First-principles data

compound	space group	system	theory	remark	static εr	experiment
RbAg₂AuS₂	C2/m, No. 12	(010) in-plane biaxial strain of -1.6%	DFT (PBEsol)	-	9	-
CsHO	Cmc21	-	DFT (PBEsol)	-	13	-
AlHfTaO₆	P4₂nm, No. 102	fixed ScHfTaO₆ cell	DFT (r2SCAN)	-	51	-
BaCaMgTe₃	Cmcm, No. 63	(100) in-plane biaxial strain of +1.5%	DFT (r2SCAN)	-	12	-
Rb3LuBr6	R-3	-	DFT (PBEsol)	-	6	-
CdZn₄S₅	R3m, No. 160	-	DFT (r2SCAN)	-	9	-
CsCl-type KH	Pm-3m	-1.2% biaxial strain in the (001) plane	DFT (LDA)	-	9	-
anticotunnite lithium sulfide	-	(100) in-plane biaxial strain of -0.5%	DFT (PBEsol)	-	13	-
Na₄BaP₂	R3̄m, No. 166	-	DFT (PBEsol)	doubtful	23	-
InGaAl3P5	Imm2	+1% biaxial strain in the (001) plane, other dimensions held	DFT (r2SCAN)	-	11	-
beryllium peroxide	Pa3̄, No. 205	-	N12	-	13	-
zinc-blende aluminum arsenide	-	-3% uniaxial deformation along [110]	DFT (PBEsol)	-	11	unstrained AlAs (F-43m): static permittivity = 10.06 (300 K, derived from the measured refractive index)